Simulation summary

Crystal, Symmetry, Case, experimental value, Theory, Remark, Result
monoclinic Al4Rh2Ru4NbTi, C2/m, -, -, r2SCAN+D3(BJ)-ATM, -, formation energy from the elements -0.87 eV atom⁻¹
triclinic Pt5Si, P-1, -, -, hybrid DFT (HSE06), -, mean atomic volume 15.0 Å^3/atom
orthorhombic CuAg4NCl2, Immm, -, -, DFT-PBEsol, without LO-TO splitting, highest phonon wavenumber at q = 0 (without LO–TO splitting) 810 cm^-1
zincblende zinc monoxide, -, "+4.5% uniaxial strain along [001], other dimensions held", "unstrained ZnO (zinc blende, F-43m): band gap 3.27 eV", TM, -, theoretical lowest direct bandgap 0.437 eV
tetragonal MgIn2Se4 (magnesium indium selenide), I-42m, -, -, MS2, doubtful: it includes the strain energy of another functional's geometry, formation energy from the elements -0.78 eV atom⁻¹
rhombohedral AlBN2, R3m, +2.25% shear strain between [1-100] and [0001], -, hybrid DFT (HSE06), -, theoretical band gap 4.12 eV
antifluorite dipotassium monosulfide, -, -, volume 33.65 Å³/atom (diffraction), DFT (r2SCAN), -, mean atomic volume 33.9 Å^3/atom
rhombohedral Sc2YN, R-3m, -, -, DFT-PBEsol, -, resistivity ρ at 300 K 134.5 μΩ-cm
orthorhombic In2BaTe4, Cccm, -, -, DFT-PBEsol, -, formation energy from the elements -0.75 eV atom⁻¹
trigonal Sn2Ag2LaSr, P-3m1, on the lattice of SrLaAg2Ge2, -, hybrid DFT (HSE06), doubtful: it relaxed to a cell whose proportions differ from the given one's by over 8%, average DOS within approximately ±0.2 eV of the Fermi level 0.465 states/eV per atom
NaIn3P2Te2, P-4m2, -3% biaxial strain in the (001) plane, -, DFT-PBEsol, -, theoretical lowest direct bandgap 0.400 eV
tetragonal CrSi2 (chromium disilicide), I4/mmm, -, "CrSi2 (hexagonal, P6222): formation enthalpy -100.5 kJ/mol (298 K)", LAK, -, formation energy from the elements -0.09 eV atom⁻¹
cubic RhKRb2F6, Fm-3m, -, -, PBEsol+DMFT, -, maximum PM-phase persistent d-shell moment 0.031 μB; largest unscreened (instantaneous) d-shell local moment 0.792 μB
rhombohedral ordered Sn0.3Ge0.7, R3m, -, -, DFT (r2SCAN), -, unit-cell parameter a 4.201 Å; lattice parameter c 52.04 Å; mass density 5.415 g/cc; average nearest-neighbour interatomic distance 2.546 Å
monoclinic KAsF4, C2, -, -, DD-RSH-CAM, -, theoretical band gap 9.35 eV
monoclinic ordered Ge0.125Si0.875, Cm, -, -, GLLB-SC, -, theoretical band gap 0.99 eV
hexagonal Cr3N, P6322, -4.5% biaxial strain in the (0001) plane, -, WC, -, average DOS within approximately ±0.2 eV of the Fermi level 0.912 states/eV per atom
cubic Au3AsSe4, P-43m, -, -, DFT (r2SCAN), -, mean atomic volume 25.7 Å^3/atom
wurtzite cadmium monosulfide, -, -, volume 25.12 Å³/atom (diffraction), optB86b-vdW, -, mean atomic volume 25.4 Å^3/atom
Ti3VAl2N2, P3m1, -, -, HISS+SOC, -, average DOS within approximately ±0.2 eV of the Fermi level 0.350 states/eV per atom
orthorhombic PtIrSi2, Pmc21, -, -, AM05, -, formation energy from the elements -0.81 eV atom⁻¹
cubic BiNa2IO6, Fm-3m, -, -, DFT-PBEsol, doubtful: two programs disagree under PBEsol, mh* (harmonic average over directions) 0.587 m_e
monoclinic Ca6Te2Se3, C2/m, -, -, MACE-MPA-0 (machine-learned potential), -, lowest ω_opt(Γ) (< 0 if imaginary) 51.56 cm^-1
trigonal HfAgCsF6, P312, +4.5% shear strain between [1-100] and [11-20], -, hybrid DFT (HSE06), -, theoretical band gap 5.44 eV
rock-salt MgSe, Fm-3m, -2.25% uniaxial strain along [111], -, DFT-PBEsol, -, strain energy per atom 3.464 meV per atom; uniaxial stress σ (positive in tension) -2.388 GPa
SiO2, P6322, +2.4% uniaxial strain along [0001], -, Vashishta (force field), -, lowest ω_opt(Γ) (< 0 if imaginary) -75.80 cm^-1
trigonal Al3PAsSb, P3m1, -, -, DFT-PBEsol, -, formation energy from the elements -0.32 eV atom⁻¹
GaAlPSb, Pmc21, on the lattice of GaAlAsSb, -, MS2, -, theoretical band gap 0.53 eV
hexagonal LuCaNaH6, P-6, at 2.5 GPa, -, hybrid DFT (HSE06), -, theoretical lowest direct bandgap 4.798 eV
MgSc2Hf, P4/mmm, -, -, vdW-DF3-opt2, -, mean atomic volume 22.7 Å^3/atom
δ-SnAu, -, +0.5% uniaxial strain along [0001], "unstrained SnAu (B8_1, P63/mmc): band gap 0 eV (a metal, no gap)", HSE12, -, theoretical band gap 0.00 eV
Ti2S2SeTe, P3m1, -, -, r2SCAN+rVV10, without LO-TO splitting, highest phonon wavenumber at q = 0 (without LO–TO splitting) 370 cm^-1